GFN1-xTB (tight binding) gives AlP (space group P-6m2) an E − E_ZB of 331.2 meV per atom.
DFT (PBEsol) predicts that rhombohedral Mg6As3Bi (space group R-3m) has a heat of formation of -0.4 eV/atom.
GFN1-xTB (tight binding) predicts that rhombohedral ordered Sn0.3Si0.7 (space group R3m) has a volume of 25 A^3/atom.
PBE+U gives tetragonal Tl2FeF4 (space group P4_122) a unit-cell edge length a of 7.653 Å and a lattice parameter c of 9.652 Å.
PBE0@PBE gives chalcopyrite MgGeAs2 a theoretical bandgap energy of 2.0 eV.
DFT-LDA predicts that Cd7Sn (space group P4/mmm) (+4.5% shear strain between [001] and [100]) (remark: doubtful) has an energy difference ΔE with respect to the unstrained lattice of -0.956 meV per atom.
r²SCAN+rVV10 predicts that RuSi2 (space group Fm-3m) has a density of states within about 0.2 eV of the Fermi energy of 0.683 states/eV per atom and an average v_F of 6.166 10⁵ m/s.
DFT (PBE) predicts that Mg3Zn2O5 (space group R-3m) (-4.5% biaxial strain in the (0001) plane) has an effective mass of electrons of 0.34 mₑ.
PW91 predicts that trigonal Li2SnF6 (space group P-31m) ([11-20] axis strained uniaxially by +1%) has an energy difference ΔE with respect to the unstrained lattice of 0.301 meV per atom and a stress along the uniaxial loading direction (positive for tension) of 0.761 GPa.
DFT (PBEsol) predicts that tetragonal rutile SnO2 ([001]–[100] shear strain: +1.2%) (remark: without LO-TO splitting) has a highest phonon wavenumber at q = 0 (without LO–TO splitting) of 733 cm^-1. In experiments on unstrained SnO2 (rutile, P42/mnm), the highest zone-centre phonon is 779.5 cm⁻¹ (powder, 80 K, Raman spectroscopy).
DFT (PBE) gives cubic InSb (space group F-43m) (lattice fixed to that of GaSb) an average nearest-neighbor distance of 2.689 Å and an average of the 4 shortest interatomic distances from the In site of 2.689 Å.
GLLB-SC gives GeSiO4 (space group P21/c) (+1% uniaxial strain along [001]) a harmonic average of the effective mass of holes over crystal directions of 1.490 mₑ.
DFT (PBE) predicts that trigonal AgSbSeTe (space group P3m1) ((0001) biaxial strain, ε = -2%) has a volume of 26 A^3/atom.
DFT (PBEsol) predicts that monoclinic Ta2O5 (space group Cm) (+4.5% [001] uniaxial strain, lateral dimensions fixed) has a theoretical bandgap energy of 2.8 eV. As measured, unstrained Ta2O5 (phase not stated) has a band gap of 4.2 eV (300 K).
GFN1-xTB (tight binding) gives monoclinic ordered Zr0.25Ti0.75O2 (space group C2/m) ((001) biaxial strain, ε = +2%) a theoretical bandgap energy of 1.5 eV.
DFT (PBEsol) predicts that tetragonal ZrSiTe (space group P4/nmm) has a volumetric mass density of 6.576 g cm⁻³, an average nearest-neighbor distance of 2.772 Å, a unit-cell edge length a of 3.700 Å and an average of the 5 shortest interatomic distances from the Te site of 3.028 Å. When it is measured, the density is 6.309 g/cm³ (tetragonal, X-ray density from lattice parameters) and a = 3.7, c = 9.51 Å.